{"formula": "PbSi5C3Ge3", "sg": "P3m1, No. 156", "xc": "PET-MAD-S 1.6 (machine-learned potential)", "volume per atom [Å3/atom]": 16}
{"formula": "Ag (elemental silver)", "sg": "R-3m, No. 166", "xc": "EAM (force field)", "volume per atom [Å3/atom]": 17, "lab value": "Ag (Fm-3m): volume 16.87 Å³/atom (diffraction)"}
{"formula": "HfW3Si5", "sg": "Cm, No. 8", "xc": "optB88-vdW", "volume per atom [Å3/atom]": 15}
{"formula": "V6Pr2AsP4", "sg": "I4/mmm, No. 139", "xc": "GGA-PBE", "volume per atom [Å3/atom]": 17}
{"formula": "w-boron nitride", "sg": "P63mc, No. 186", "case": "-0.75% (0001) biaxial strain", "xc": "GGA-PBE", "volume per atom [Å3/atom]": 6, "lab value": "unstrained BN (F-43m): volume 5.91 Å³/atom (diffraction)"}
{"formula": "CuNi2Co2", "sg": "R3m, No. 160", "case": "-0.75% (0001) biaxial strain", "xc": "PET-OMat-S (machine-learned potential)", "volume per atom [Å3/atom]": 11}
{"formula": "B3NPAs", "sg": "P3m1, No. 156", "xc": "PET-OMat-S (machine-learned potential)", "volume per atom [Å3/atom]": 11}
{"formula": "SiO2", "sg": "P213", "xc": "non-SCC DFTB (tight binding)", "volume per atom [Å3/atom]": 14, "lab value": "volume 15.29 Å³/atom (diffraction)"}
{"formula": "SrSbBr", "sg": "Fdd2", "xc": "PET-MAD-S 1.6 (machine-learned potential)", "volume per atom [Å3/atom]": 35}
{"formula": "ZnWO4 (zinc tungstate)", "sg": "P2/c, No. 13", "case": "+1% (001) biaxial strain", "xc": "GGA-PBE", "volume per atom [Å3/atom]": 12, "lab value": "unstrained ZnWO4 (P2/c): volume 11.07 Å³/atom (293 K, diffraction)"}
{"formula": "wurtzite CdSe", "sg": "P63mc", "xc": "GGA-PBEsol", "volume per atom [Å3/atom]": 28, "lab value": "volume 28.05 Å³/atom (diffraction)"}
{"formula": "ordered Zr0.5Ti0.5Cu", "sg": "P4mm, No. 99", "xc": "EAM (force field)", "volume per atom [Å3/atom]": 15}